| Crystal | Space group | System | Functional | Remark | Result | experiment |
|---|---|---|---|---|---|---|
| Ta2WAl | P4/mmm | - | PBEsol | - | c13 154.3 GPa; c33 312.8 GPa; c44 112.2 GPa; Voigt-Reuss-Hill Poisson ratio ν_VRH 0.308; longitudinal sound velocity v_l (polycrystalline) 4.794 km s⁻¹; shear sound speed (polycrystalline) 2.523 km s⁻¹ | - |
| intermetallic PtNi₄Zn | Cmmm, orthorhombic | ferromagnetically ordered | PBEsol | - | mean density of states in a window of roughly ±0.2 eV centred on E_F 1.274 states/eV per atom; spin polarization near the Fermi level -54.61 %; maximum atom-resolved spin moment 0.467 Bohr magnetons | - |
| ZrS₂O₆ | P3̄m1, trigonal | - | RPA@r²SCAN | - | heat of formation -2.0 eV atom⁻¹ | - |
| intermetallic V₃Ta₂Al | P4/mmm, tetragonal | - | AM05 | - | calculated bandgap energy 0.0 eV | - |
| Cs₂CrClBr₅ | I4mm, tetragonal | spin-paired calculation | AM05 | - | calculated bandgap energy 0.0 eV | - |
| scandium phosphide ScP | P6₃/mmc, hexagonal | initial structure: wurtzite | HSE06 | doubtful: it includes the strain energy of another functional's geometry | relative energy E_rel vs. the NiAs-type polymorph 121.7 meV atom⁻¹ | - |
| Mn₄Co₈Ge₃Si | R3̄m, rhombohedral | - | r2SCAN | - | mean density of states in a window of roughly ±0.4 eV centred on E_F 0.354 states/eV per atom; spin polarization near the Fermi level 66.10 %; maximum atom-resolved spin moment 3.252 Bohr magnetons | - |
| calcium tin zinc oxide CaSnZn₂O₄ | Pmm2, orthorhombic | - | PBEsol | - | harmonic mean of the directional hole effective masses 3.098 mₑ | - |
| ZnHgAs2P2 | C2 | C2 order with 83% unlike pairs | WC | - | calculated bandgap energy 0.0 eV | - |
| Cs₄Ca₂Cl₄IBr₃ | Amm2, orthorhombic | +1% [010] uniaxial strain, lateral dimensions fixed | HSE06 | - | calculated minimum direct band gap 5.431 eV; E_strain 0.302 meV atom⁻¹; uniaxial stress (tension positive) 0.312 GPa | - |
| beryllium cadmium telluride BeCd₆Te₇ | R3, rhombohedral | - | r2SCAN | - | lowest zone-center optical phonon frequency (negative if imaginary) 39.01 1/cm | - |
| intermetallic Ir₃NiGa₂ | P3̄m1, trigonal | - | RPA@PBEsol | doubtful: it includes the strain energy of another functional's geometry | heat of formation -0.3 eV atom⁻¹ | - |
| NbTe2 | Pa-3 | - | LDA | - | mean density of states in a window of roughly ±0.4 eV centred on E_F 1.362 states/eV per atom | - |
| intermetallic Y₂Ag₂MgGa₂ | P1, triclinic | chemically ordered, Cm | HSE06 | doubtful: it includes the strain energy of another functional's geometry | relative energy E_rel (reference: C2/m ordering) 36.49 meV atom⁻¹ | - |
| Rb₂SeCl₄Br₂ | I4/mmm, tetragonal | - | optPBE-vdW | - | harmonic mean of the directional hole effective masses 1.778 mₑ | - |
| barium strontium chloride Ba₂SrCl₆ | P6̄2m, hexagonal | - | r²SCAN+D3(BJ) | - | calculated bandgap energy 4.9 eV | - |
| Zn6NPBi2 | Fm-3m | - | vdW-DF2 | - | heat of formation 0.3 eV atom⁻¹ | - |
| AgYPo₂ | R3̄m, rhombohedral | - | TM | - | electron effective mass m* 0.50 mₑ | - |
| potassium lanthanum chloride KLaCl₄ | P4/mmm, tetragonal | lattice fixed to that of KLaBr₄ | LDA+SOC | - | bulk modulus K 15 GPa | - |
| C₁₈H₁₄O₂Te₂ | P1̄, triclinic | - | rVV10 | without LO-TO splitting | maximum zone-center phonon frequency (no LO-TO splitting) 3086 1/cm | - |
| bismuth chromium oxide BiCrO₃ | R3c, rhombohedral | - | HSE06 | not the ground state | net magnetization 0.6 μB/atom | BiCrO3 (C2/c): saturation moment per atom 0.01 μB (in a saturating field, approximate weak net moment of antiferromagnet, below 120 K) |
| Hf₃Nb₃N₄O₆ | Amm2, orthorhombic | - | r2SCAN | doubtful | heat of formation -2.5 eV atom⁻¹ | - |
| intermetallic Ag₅In₃ | C2/m, monoclinic | - | PBEsol | doubtful: the cells may differ in a second way, such as a distortion that only some of them made, so their differences needn't come from the stated change | cell volume per atom 19 Å^3/atom | - |
| CO₂ | Pbcn, orthorhombic | P = 0.5 GPa | PET-MAD-S 1.6+D3(BJ) (machine-learned potential) | - | cell volume per atom 14 Å^3/atom | CO2 (Pa-3) at ambient pressure: volume 14.82 Å³/atom (150 K, diffraction) |
| scandium aluminum indium fluoride Sc₃AlIn₂F₁₄ | Imm2, orthorhombic | - | HSE06 | - | calculated bandgap energy 4.6 eV | - |
| iridium germanide IrGe | C2/m, monoclinic | - | SevenNet-l3i5 (machine-learned potential) | without LO-TO splitting | maximum zone-center phonon frequency (no LO-TO splitting) 256 1/cm | - |
| Bi2AlS4Cl | C2/m | - | vdW-DF3-opt1 | doubtful: it relaxed to a cell whose proportions differ from the given one's by over 8% | harmonic mean of the directional hole effective masses 0.624 mₑ | - |
| Hf2N | I41/amd | on the lattice of Ti2N | rSCAN | - | mean density of states in a window of roughly ±0.2 eV centred on E_F 0.353 states/eV per atom | - |
| strontium vanadium iron phosphide SrVFeP₂ | I4̄m2, tetragonal | - | r²SCAN+SOC | doubtful | mean density of states in a window of roughly ±0.2 eV centred on E_F 0.611 states/eV per atom; maximum atom-resolved spin moment 2.434 Bohr magnetons; maximum on-site orbital magnetic moment (absolute value) 0.049 Bohr magnetons | - |
| rubidium lead bromide Rb₂PbBr₄ | C2/m, monoclinic | - | PBEsol | doubtful: it relaxed to a cell whose proportions differ from the given one's by over 8% | heat of formation -1.5 eV atom⁻¹ | - |
| intermetallic Ti₂PtAl₃ | Cmmm, orthorhombic | - | LDA | doubtful: it includes the strain energy of another functional's geometry | heat of formation -0.7 eV atom⁻¹ | - |
| cinnabar (HgS) | P3221 | +1.5% shear strain between [1-100] and [11-20] | GLLB-SC | - | calculated bandgap energy 2.8 eV | unstrained HgS (P3221): band gap 2.0 eV |